Q: What does mBJ give for YGa3Al2N6 (C222)?
A: The theoretical direct gap Eg,dir is 3.684 eV.

Q: What does PBEsol give for Pd4Co3Sn2 (C2/m)?
A: The ρ_calc is 10.80 g cm⁻³, the mean distance to the closest neighbouring atom is 2.599 Å, the a is 8.438 Å, the length of lattice vector b is 3.942 Å, the unit-cell parameter c is 8.115 Å and the β angle of the conventional unit cell is 107.0 deg.

Task: estimate the WC result for Ga2Al2NP3 (Cm).
Answer: hole eff. mass (directional harmonic avg.) 0.263 m_e

Task: estimate the SevenNet-l3i5+D3(BJ) (machine-learned potential) result for Cd2HgZnS4 (Pm) (under biaxial strain of +3% in the (001) plane, other dimensions fixed).
Answer: energy relative to the unstrained structure 16.89 meV per atom and ⟨σ∥⟩ (tension positive) 3.542 GPa

Q: What does rVV10 give for C6H4BCl3N2Se (C2/m) (at 3 GPa) (remark: doubtful)?
A: The hole eff. mass (directional harmonic avg.) is 1.904 m_e.

Experimentally, Ga2Te5 (I4/m) has a smallest direct gap of 1.36 eV (film, optical absorption corrected for scattering).
Task: estimate the GW (G0W0 from HSE06) result for Ga2Te5 (I4/m) (under uniaxial strain of +2% in the [100] direction).
Answer: theoretical direct gap Eg,dir 2.023 eV

Task: estimate the TPSS result for Ca3TiAl2O9 (P-3m1).
Answer: N(E) within ~0.4 eV of EF 0.448 states/eV per atom

Task: estimate the vdW-DF-cx result for In4SSe3Te2 (R3m) (at the lattice parameters of Sb4SSe3Te2).
Answer: N(E) within ~0.2 eV of EF 0.210 states/eV per atom

Task: estimate the r2SCAN result for La6AgAuO12 (C2/m) (-3% biaxial strain in the (001) plane).
Answer: ⟨σ∥⟩ (tension positive) -8.330 GPa

Task: estimate the optB88-vdW result for CaYPd2As2 (P-3m1).
Answer: volume per atom 21.1 A^3/atom

Task: estimate the HSE06 result for CdZn3O4 (P-4m2) (remark: doubtful: it includes the strain energy of another functional's geometry).
Answer: E_f -1.40 eV/atom

Task: estimate the PBEsol result for KMoBr6 (R-3m).
Answer: net spin moment 0.12 Bohr magnetons per atom

Q: What does rev-vdW-DF2 give for Sr2MgBr6 (C2/m)?
A: The me* is 0.34 m_e.

Task: estimate the r2SCAN result for VSi4C5 (R3m).
Answer: volume per atom 10.6 A^3/atom

Q: What does HLE17 give for TaTiCo2 (P4/mmm)?
A: The N(E) within ~0.2 eV of EF is 1.514 states/eV per atom and the ⟨vF⟩ is 2.913 10⁵ m/s.

Q: What does r2SCAN give for HfZrTi2Si8 (Pm) ((100) in-plane biaxial strain of +1.6%)?
A: The N(E) within ~0.4 eV of EF is 0.267 states/eV per atom, the energy relative to the unstrained structure is 6.216 meV per atom and the ⟨σ∥⟩ (tension positive) is 4.101 GPa.

Q: What does LDA give for MnFeRhGe (F-43m) ((111) in-plane biaxial strain of -2.4%)?
A: The net spin moment is 1.01 Bohr magnetons per atom.

Q: What does PBEsol give for RuIrCo (P3m1) (at 4 GPa)?
A: The net spin moment is 0.48 Bohr magnetons per atom.

Q: What does r2SCAN give for RbKMoCl4Br2 (C2)?
A: The largest local magnetic moment (spin contribution) is 1.502 Bohr magnetons.

Q: What does MACE-MPA-0 (machine-learned potential) give for Fe2Co3Ga (P-3m1)?
A: The E_f is -0.17 eV/atom.

Q: What does MACE-MPA-0 (machine-learned potential) give for Ti2Mo2C3 (R3m)?
A: The lowest optical-branch frequency at the BZ center (negative for an imaginary mode) is 71.37 cm⁻¹.

Q: What does SOGGA give for Zr2PdMn3Al2 (P3m1)?
A: The theoretical Eg is 0.00 eV.

In experiments on Kr (solid, Fm-3m) at ambient pressure, the electron mass is 0.5 m_e (from Wannier series of methyl iodide impurity, impurity absorption spectra).
Q: What does mBEEF give for Kr (Fm-3m) (at 8 GPa)?
A: The me* is 0.38 m_e.

Q: What does vdW-DF2 give for AgSb2F12 (P-1)?
A: The N(E) within ~0.4 eV of EF is 0.296 states/eV per atom.